Simulation summary

formula, space group, system, theory, theoretical energy gap [eV], experiment
Ba₃La, Cmmm, -, r²SCAN+SOC, 0.0, -
rhombohedral Ca₃SiO₅, -, "(10-10) biaxial strain, ε = -3.6%", DD-RSH-CAM, 6.6, -
Hf₂ZrGeO₈, I-42m, -, HISS, 7.0, -
Hf3Si3N8, R-3m, -, optB88-vdW, 1.5, -
Ba₂LuAsO₆, Fm-3m, -, DSH, 6.4, -
TiSe₂I₂, C2/m, -, r²SCAN+D3(BJ)-ATM, 0.9, -
ordered Hg₀.₅Mg₀.₅C₂N₂S₂, I-4, -, hybrid DFT (HSE06), 3.6, -
α-SnS, Pnma, "(001) biaxial strain, ε = -0.75%", LAK, 1.3, "unstrained SnS (orthorhombic (GeS-type, Pnma)): band gap = 1.09 eV (single crystal, 300 K, optical absorption)"
KIBr₂, R-3m, -, DFT-PBEsol, 1.8, -
ordered Sr₀.₅Ca₀.₅Mg₂SiSn, Amm2, -, DFT (LDA), 0.0, -
Na4In2PSb, Amm2, on the lattice of Na4Ag2PSb, hybrid DFT (HSE06), 0.0, -
WSe₃, Pm-3m, -, hybrid DFT (HSE06), 0.0, -
Nb₂Pd, P4/nmm, at p = 2 GPa, HSE12s, 0.0, -
Ti₂ZnSn, P4/mmm, same cell size and shape as Ti₂ZnAl, DFT-PBEsol, 0.0, -
cubic V₃Si, -, "+1.6% [111] uniaxial strain, lateral dimensions fixed", DFT-PBEsol, 0.0, "unstrained V3Si (Pm-3n): band gap = 0 eV (a metal, no gap)"
NaCuF₂, P6₃/mmc, -, hybrid DFT (HSE06), 2.1, -